First-principles data

Compound; Symmetry; System; Functional; Remark; Result; measured
GaIn5Se3S3; P3m1, no. 156; +1.5% biaxial strain in the (0001) plane; r2SCAN+D3(BJ); without LO-TO splitting; ω_max(Γ) 278 cm-1; -
anti-CdI2-type Ta2C; -; +1.6% biaxial strain in the (11-20) plane; r2SCAN; without LO-TO splitting; ω_max(Γ) 656 cm-1; -
Ga3InP2Sb2; Pm, no. 6; -1.5% uniaxial strain along [100]; HSEsol; -; atomic volume 24.7 A^3/atom; -
2H-ScCuO2; P63/mmc; -; r2SCAN; -; calculated min. direct gap 2.623 eV; ScCuO2 (3-layer polytype, R-3m): optical gap 3.88 eV (powder, UV-vis absorption spectra)
CuRhHfSi2; I-4m2, no. 119; -; LDA; -; electronic density of states near the Fermi level (within about 0.2 eV) 0.446 states/eV per atom; -
NiRuSc2; P4/mmm, no. 123; at 20 GPa; HSE06; -; calculated E_gap 0.00 eV; -
BaSrBiSbO6; Cm; -; MS1; -; atomic volume 15.5 A^3/atom; -
HgCd3Ti4; I4/mmm, no. 139; -; MACE-MPA-0 (machine-learned potential); -; "elastic modulus C44 74.53 GPa; isotropic Poisson ratio (VRH) 0.317; longitudinal sound speed in the polycrystalline material 4.268 km/s; transverse acoustic velocity vT in polycrystalline form 2.210 km/s; θD from elastic constants 277.8 K"; -
Ge4SSeTe2; Pm; -; HSE06; -; calculated E_gap 1.09 eV; -
LuBaO6Br; P312, no. 149; -; r2SCAN; -; heat of formation -1.57 eV/atom; -
ZnNaRb2F6; Fm-3m, no. 225; on the lattice of K2NaZnF6; SevenNet-0 (machine-learned potential); -; lowest ω_opt(Γ) (< 0 if imaginary) 53.72 cm-1; -
Al2Ag3Au3; P-62m, no. 189; -; PBEsol; -; electronic density of states near the Fermi level (within about 0.2 eV) 0.243 states/eV per atom; -
Y2SiMoO8; I-4; -; r2SCAN; -; heat of formation -3.18 eV/atom; -
Ag3SbO4; P-43n; -; HISS; -; "shear modulus (VRH average) 13.30 GPa; VRH Young's modulus 37.67 GPa; elastic modulus C11 102.3 GPa; elastic modulus C12 60.33 GPa; elastic modulus C44 9.72 GPa; ω_max(Γ) of the simulation cell 757.2 cm-1"; -
YRb2KI6; R-3, no. 148; -; PBEsol+D3(BJ)-ATM; doubtful: it relaxed to a cell whose proportions differ from the given one's by over 8%; ω_max(Γ) of the simulation cell 170.2 cm-1; -
Heusler InCu2Sc; Fm-3m, no. 225; -2% biaxial strain in the (001) plane; HSE06; -; "electronic density of states near the Fermi level (within about 0.2 eV) 0.279 states/eV per atom; average vF 7.316 10⁵ m/s; strain-induced change in total energy 5.288 meV/atom; half-trace of the in-plane stress tensor (compression negative) -2.543 GPa"; -